First-principles data

WC run on Pd3Ag3Sn2 [P-6m2, no. 187] finished: theoretical band gap E_g = 0.00 eV
r2SCAN meta-GGA run on Pd2In [P-1, no. 2] finished: N(E) within ~0.4 eV of E_F = 0.309 states/eV per atom
rVV10 run on Si5GeP6 [Cm, no. 8] finished: Voigt–Reuss–Hill shear modulus = 29.91 GPa, Hill-averaged Young's modulus = 72.71 GPa, highest Γ-point phonon frequency of the simulation cell = 526.6 cm-1, energy relative to the composition-weighted average of SiP and GeP in their R-3m forms = 3.311 meV/atom, Poisson's ratio ν_H in the Hill approximation = 0.216
r2SCAN meta-GGA run on TiIrZnAl [F-43m] finished: average electron effective mass = 1.28 m0
DD-RSH-CAM run on Na2TlNbO4 [I-42m, no. 121] finished: theoretical E_g^dir = 5.995 eV
r2SCAN+D3(BJ)-ATM run on YInO3 [Pnma] finished: volume per atom = 12.8 A^3/atom [measured: YInO3 (P63cm): volume = 13.86 Å³/atom (diffraction)]
SG4 run on HfRuRhIn [F-43m, no. 216] finished: volume per atom = 16.2 A^3/atom
GGA-PBEsol run on hexagonal CdSe finished: volume per atom = 28.3 A^3/atom [measured: volume = 28.05 Å³/atom (diffraction)]
HSE06 hybrid DFT run on MgNi2Ga [P4/mmm, no. 123], on the lattice of MgPd2Ga finished: lowest zone-center optical phonon frequency (negative if imaginary) = 88.97 cm-1
HSE06 hybrid DFT run on NaZnSO4F [C2/c, no. 15] finished: lowest zone-center optical phonon frequency (negative if imaginary) = 14.52 cm-1
r2SCAN meta-GGA run on FrMnCl3 [P63/mmc] (remark: not the ground state) finished: largest local magnetic moment (spin contribution) = 4.559 Bohr magnetons
DFT-LDA run on Ba2SrSiCl2 [Immm, no. 71] finished: N(E) within ~0.4 eV of E_F = 0.378 states/eV per atom
TASK run on 2H-BaNiO3 [P63/mmc], +1% biaxial strain in the (0001) plane finished: theoretical E_g^dir = 1.738 eV
HSE06 hybrid DFT run on Zn3Se2Te [C222] finished: theoretical E_g^dir = 1.150 eV
LC-ωPBE run on Fr4Br3I [Cmmm, no. 65] finished: volume per atom = 54.5 A^3/atom
GGA-PBEsol run on Hg2Zn4S3Se3 [P3m1, no. 156], +2% uniaxial strain along [0001], other dimensions held finished: lowest zone-center optical phonon frequency (negative if imaginary) = 22.99 cm-1
r2SCAN meta-GGA run on Ga5AsSb4 [I-4m2] (remark: without LO-TO splitting) finished: highest Γ-point phonon frequency = 244 cm-1
HSE06 hybrid DFT run on AuAlSnS4 [I-4, no. 82] (remark: without LO-TO splitting) finished: highest Γ-point phonon frequency = 445 cm-1
r2SCAN meta-GGA run on YCu3Sb2 [P-3m1, no. 164] (remark: without LO-TO splitting) finished: highest Γ-point phonon frequency = 176 cm-1
HSEsol run on LiBaSrCuO4 [Pmmm] finished: volume per atom = 13.7 A^3/atom
r2SCAN+rVV10 run on TiZrVSe6 [R3], on the lattice of TiZrSnSe6 finished: magnetic moment per atom = 0.13 μB per atom
MACE-MPA-0+D3(BJ) (machine-learned potential) run on Sc2Si4O11 [P-1] (remark: without LO-TO splitting) finished: highest Γ-point phonon frequency = 1024 cm-1
GGA-PBEsol run on AlCoRhNi [Pmmm, no. 47] finished: magnetic moment per atom = 0.51 μB per atom
r2SCAN meta-GGA run on ZrTiSi [P-62m, no. 189] finished: phonon-limited basal-plane resistivity at 300 K = 74.05 μΩ·cm, e-ph resistivity at 300 K (I ∥ c) = 17.92 μΩ·cm, electron-phonon coupling constant λ = 0.214, electronic mean free path at T = 300 K = 6.905 nm
GGA-PBEsol run on Mg2Cd3S3Se2 [R3m, no. 160] finished: lowest zone-center optical phonon frequency (negative if imaginary) = 26.68 cm-1
LDA (VWN) run on AgCuSb [F-43m] finished: N(E) within ~0.2 eV of E_F = 0.339 states/eV per atom, average v_F = 9.908 10⁵ m/s
HISS run on Ga3AlAs2Sb2 [Cmm2] finished: theoretical E_g^dir = 1.097 eV
GGA-PBEsol run on AlBN2 [R3m, no. 160], +3% biaxial strain in the (0001) plane finished: strain component in the direction normal to (0001) = -0.889 %
r2SCAN meta-GGA run on Ni2As [Fm-3m, no. 225] finished: formation energy from the elements = -0.21 eV per atom
r2SCAN meta-GGA run on Rh6SnSb [Fm-3m, no. 225] finished: volume per atom = 15.1 A^3/atom
r2SCAN meta-GGA run on CuAg2Pd [I4/mmm] finished: volume per atom = 15.3 A^3/atom
HSE06 hybrid DFT run on TiRhAl2 [I4/mmm, no. 139], at 4.5 GPa (remark: without LO-TO splitting) finished: highest Γ-point phonon frequency = 371 cm-1